[PBEsol] YScCS (P6₃mc): DOS near EF (about ±0.2 eV) = 0.064 states/eV per atom, VRH shear modulus G = 83.10 GPa, VRH Young's modulus = 203.1 GPa, stiffness matrix element C11 = 224.8 GPa, stiffness matrix element C12 = 72.38 GPa, stiffness matrix element C13 = 61.60 GPa
[OFR2] Hf2V3Pt (R-3m), +0.75% uniaxial strain along [0001]: DOS near EF (about ±0.2 eV) = 0.794 states/eV per atom, E_strain = 0.567 meV/atom, σ (uniaxial, tension positive) = 1.778 GPa
[r2SCAN] Ba₂CrNbSO₅ (I4mm) (remark: not the ground state): volume = 14.8 Å³/atom
[MACE-MPA-0 (machine-learned potential)] Hf3NbSn2 (Amm2): formation energy from the elements = -0.26 eV/atom
[PBEsol] Tl₂SrPbBr₆ (R3): formation energy from the elements = -1.33 eV/atom
[r2SCAN] NaAgCdS₂ (P3m1): volume = 21.8 Å³/atom
[PBEsol] ordered Hf₀.₅Zr₀.₅O₂ (Cmmm), +0.5% (100) biaxial strain (remark: without LO-TO splitting): highest-frequency Γ mode without LO–TO splitting = 772 cm^-1
[vdW-DF] CdIn₄P₄Se (R3m), [11̄00]–[112̄0] shear strain: +2.4%: E_strain = 1.423 meV/atom, tangential stress = 0.661 GPa
[HSE06] Pd₄CuIn₃ (P4/mmm) (remark: doubtful: it includes the strain energy of another functional's geometry): formation energy from the elements = -0.62 eV/atom
[PBEsol] NaSnAs (P3m1): frequency of the lowest Γ-point optical mode (negative values denote imaginary frequencies) = 95.54 cm^-1
[r2SCAN] Sr2CaSbCl3 (P4/mmm): formation energy from the elements = -2.20 eV/atom
[HSE06@PBE] ordered In₀.₅Al₀.₅N (P4̄m2), 1.5 GPa: theoretical E_gap = 2.30 eV; vs experimental value: In0.5Al0.5N (alloy, wurtzite, P63mc): optical gap = 2.56 eV (film, sputtered on sapphire, degenerate n-type 10^20-10^21 cm-3, Burstein-Moss shifted)
[LDA] tetragonal scheelite bismuth vanadate, uniaxially strained by -1% along [001]: volume = 12.4 Å³/atom; vs experimental value: unstrained BiVO4 (Pbcn): volume = 13.51 Å³/atom (diffraction)
[r²SCAN+rVV10] ordered Sc₀.₅In₀.₂₅Al₀.₂₅N (Pm): volume = 13.4 Å³/atom
[PBEsol] Zn₄SeS₃F₄ (P1): ε∞ (isotropic average) = 3.608, long-wavelength index of refraction (isotropic average) = 1.899
[HSE06] CdHgZn₄S₆ (P3m1) (remark: without LO-TO splitting): highest-frequency Γ mode without LO–TO splitting = 336 cm^-1
[r2SCAN] ordered Sr₂.₅Ca₀.₅Ag₂Zn (C2/m), 8 GPa (remark: without LO-TO splitting): highest-frequency Γ mode without LO–TO splitting = 201 cm^-1
[r2SCAN] ordered Sn₀.₅Si₃.₅Ge₃C (Imm2): volume = 19.0 Å³/atom
[rVV10] BiInSb₂Se₆ (Imm2) (remark: doubtful: it includes the strain energy of another functional's geometry): formation energy from the elements = -0.15 eV/atom
[r²SCAN+D4] Ba₆Se₃TeS₂ (C2/m): frequency of the lowest Γ-point optical mode (negative values denote imaginary frequencies) = 49.37 cm^-1, ε∞ (isotropic average) = 4.776, long-wavelength index of refraction (isotropic average) = 2.185
[vdW-DF3-opt2] ordered KGa₀.₅In₀.₅O₂ (P2/m): volume = 13.4 Å³/atom
[MS0] CsRb2Au3P2 (R-3m): theoretical minimum direct band gap = 1.458 eV
[r2SCAN] ScInAlN3 (P3m1), +2% biaxial strain in the (0001) plane: cell parameter a = 3.192 angstrom, lattice parameter c = 7.582 angstrom, ρ_calc = 5.679 g/cm³, average nearest-neighbor distance ⟨dNN⟩ = 2.203 angstrom, shortest In–X distance (X in the first shell) = 2.295 angstrom, distance from In to its farthest first-shell neighbor = 2.333 angstrom
[PET-OMAD-S (machine-learned potential)] HfTiZnIn (P4mm), +1.2% biaxial strain in the (001) plane: E_strain = 1.706 meV/atom, mean biaxial stress (tension positive) = 1.216 GPa